Task: estimate the PBEsol result for NiFe₂ (space group Fm-3m).
Answer: maximum site-projected spin moment 2.723 μB

Q: What does mBJ give for CuMnO₂ (space group P-1) (at 4.5 GPa)?
A: The maximum site-projected spin moment is 3.540 μB.
As measured, CuMnO2 (triclinic, magnetically ordered, P-1) at ambient pressure has an ordered moment of 3.05 μB (powder, for Mn, earlier neutron diffraction).

Task: estimate the PBE result for V₁₀ZnSn₇ (space group P-31m).
Answer: maximum site-projected spin moment 1.010 μB

Q: What does PBE give for Sr₁₁Co₂Si₁₀ (space group C2/m)?
A: The maximum site-projected spin moment is 0.000 μB.

Q: What does PBE+U give for K₂CrAuF₈ (space group Immm)?
A: The maximum site-projected spin moment is 2.990 μB.

Q: What does PBE give for Sc₂Fe₃In₉ (space group Ama2)?
A: The maximum site-projected spin moment is 2.090 μB.

Q: What does PW91 give for Ba₂ZrMoO₆ (space group Fm-3m) (-3.6% axial strain in the [111] direction) (remark: doubtful)?
A: The maximum site-projected spin moment is 0.418 μB.

Task: estimate the PBE result for Mo4Mn2B (space group Fd-3m).
Answer: maximum site-projected spin moment 1.560 μB